Calculated properties

Compound & Space group & Case & lab value & Method & Remark & Work function φ [eV] \\
\hline
Rb2Pd3Se4 & Fddd & (010) surface, 11.1 Å film & - & DFT-PBEsol & - & 4.19 \\
Ta & Im-3m & (110) surface, 9.4 Å film & work function 4.8 eV (single crystal, (110) face, linear temperature fit extrapolated to 0 K, thermionic emission) & DFT-r2SCAN & - & 4.91 \\
strontium iron arsenide(101) & I4/mmm, tetragonal & 7.4 Å film & - & DFT-r2SCAN & doubtful & 3.44 \\
Cu3Sn & Pmmn & (100) surface, 6.5 Å film & - & DFT-PBEsol & - & 4.59 \\
hafnium(IV) carbide & - & slab model of the (001) surface, about 9 Å thick & - & DFT-PBE & - & 3.92 \\
ZrTiSi2(010) & Pmn2_1, orthorhombic & 6.7 Å film & - & DFT (LDA) & - & 2.97 \\
IrPtGeSi & Pmn21 & (100) surface, 3.6 Å film & - & PW91 & - & 4.73 \\
TiAl2 & - & slab model of the (001) surface, about 12 Å thick, with Si for the outermost Al & - & PW91 & - & 3.93 \\
LaRu2P2(101) & I4/mmm, tetragonal & 3.8 Å film & - & DFT-PBE & - & 4.45 \\
L10 NiFe(110) & - & 8.7 Å film & - & DFT-PBEsol & - & 4.70 \\
Nb3VN4 & P-6m2 & (11-20) surface, 5.8 Å film & - & DFT-PBE & - & 3.99 \\
LaYC2I2 & Cm, monoclinic & two-dimensional structure, 2 layers & - & WC & doubtful & 4.58 \\
β-Sn-type indium monoantimonide(100) & - & 5.8 Å film & InSb (F-43m): work function 4.77 eV (300 K, photoelectric emission) & DFT-PBEsol & - & 4.44 \\
Rh2SiGe(010) & Pmc2_1, orthorhombic & 6.4 Å film & - & DFT (LDA) & - & 4.75 \\
ZrCuInBi(100) & P4/nmm, tetragonal & 6.3 Å film & - & DFT-PBE & - & 4.05 \\
WTiO4(100) & I-4m2, tetragonal & 3.9 Å film & - & DFT-r2SCAN & - & 4.10 \\
B1 zirconium(III) nitride(110) & - & 4.8 Å film & ZrN (Fm-3m): work function 3.9 eV & DFT-PBE & - & 3.17 \\
BiSbTe3 & - & Te_Bi^0 center in a sheet, 20-atom cell & - & PBE+D3(BJ) & doubtful & 4.59 \\
CrFe2(10-10) & P-3m1, trigonal & 13.7 Å film & - & RPBE & doubtful & 4.28 \\
CoNi2Si6(11-20) & P-3m1, trigonal & 7.6 Å film & - & WC & - & 4.80 \\
TaWO4(100) & Cmmm, orthorhombic & 14.0 Å film & - & DFT-PBEsol & - & 4.49 \\
TiGeSi(110) & F222, orthorhombic & 8.5 Å film & - & DFT (LDA) & - & 4.12 \\
PdAu2 & - & slab model of the (001) surface, about 12 Å thick, with Li for the outermost Au & - & r2SCAN+SOC & - & 2.67 \\
Mo & - & (001) film, about 8 Å thick & - & DFT-PBE & - & 3.94 \\
C54 titanium disilicide(001) & - & 6.4 Å film & TiSi2 (Fddd): work function 4 eV & DFT-PBEsol & - & 3.68 \\
AgCoAl & I4mm & (100) surface, 7.2 Å film & - & DFT-r2SCAN & - & 3.96 \\
Ni3Sn2Sb2 & C2/m & (001) surface, 15.4 Å film & - & DFT-PBE & - & 4.42 \\
Bi3Se2S(11-20) & P-3m1, trigonal & 6.8 Å film & - & DFT-PBE & - & 4.11 \\
breithauptite (NiSb) & P63/mmc & (11-20) surface, 3.9 Å film & - & DFT-PBEsol & - & 4.34 \\
1T-nickel ditelluride(10-10) & - & 6.6 Å film & NiTe2 (P-3m1): work function 4.5 eV (single crystal, (0001) face, 300 K, low-energy cutoff in two-photon photoemission) & DFT-PBEsol & - & 4.96 \\
titanium(IV) selenide & - & two-dimensional structure, under +3% of biaxial strain in its plane & - & PBEsol+SOC & - & 5.40 \\
nickel monoaluminide(11-20) & R-3m, rhombohedral & 8.1 Å film & NiAl (CsCl structure (B2), Pm-3m): work function 4.81 eV ((110) face, photoemission low-energy cutoff) & DFT-PBEsol & - & 4.36 \\